Simulation summary

Crystal  Symmetry  Case  Method  Atomic volume [A^3/atom]  experimental value
tetragonal WRu2O6  P42/mnm  -  r2SCAN+U  11  -
orthorhombic TlVH  Pmm2  -  r²SCAN  15  -
tetragonal PtCr  P4/mmm  -  PBEsol  13  -
rock-salt TiN  -  spin-restricted  r²SCAN  9  TiN (Fm-3m): volume 9.51 Å³/atom (diffraction)
tetragonal Mo2Hf  I4/mmm  -  r²SCAN  17  Mo2Hf (Fd-3m): volume 17.90 Å³/atom (diffraction)
Ge3MoN4  P63  -  r²SCAN  19  -
InC  Pma2  -  r2SCAN+rVV10  17  -
monoclinic LaBaSbO5  P21/c  spin-restricted  r²SCAN  15  -
tetragonal NbPTe3Se  P4/nmm  -  r2SCAN+rVV10  25  -
orthorhombic ZrNiN2  Cmcm  -  r²SCAN  12  -
monoclinic Sc2AuBiO6  C2/m  -  r2SCAN+rVV10  13  -
MgV6O15  Cm  -  r²SCAN  12  -
Cu3MoO6  P-1  -  r²SCAN  13  -
tetragonal OsFeSr2O6  -  -  r2SCAN+U  12  -
monoclinic HgCeRbO3  Cm  -  r²SCAN  20  -
triclinic AlGa4BeCu6Sc6Li5  P1  -  r²SCAN  15  -